- zircon-type ScVO4: HSE06 theoretical smallest direct gap 4.104 eV [experimental value: optical gap 3.49 eV (77 K, lowest band of the luminescence excitation spectrum)]
- CaRhSn (P4/nmm): HISS density of states within about 0.4 eV of the Fermi level 0.435 states/eV per atom
- C2F6S (P21/m), at 2 GPa: PET-MAD-S 1.6+D3(BJ) (machine-learned potential) volume 12.0 Å³/atom
- NbNiCuAl (F-43m): TPSS volume 13.5 Å³/atom
- Hf3N4 (R-3m): PET-OMat-S (machine-learned potential) volume 12.1 Å³/atom [experimental value: Hf3N4 (I-43d): volume 10.75 Å³/atom (diffraction)]
- CsSrIrH6 (F-43m): PBEsol theoretical smallest direct gap 2.918 eV
- CoRh2Ni3Zn6 (Immm): LDA (remark: doubtful: it includes the strain energy of another functional's geometry) energy of mixing from RhNiZn2 and CoNiZn2 in the Fm-3m structure 3.905 meV/atom
- LaLuY2O6 (Pm): r2SCAN mean distance from La to its 7 nearest neighbours 2.498 Å, mean distance from Lu to its 7 nearest neighbours 2.340 Å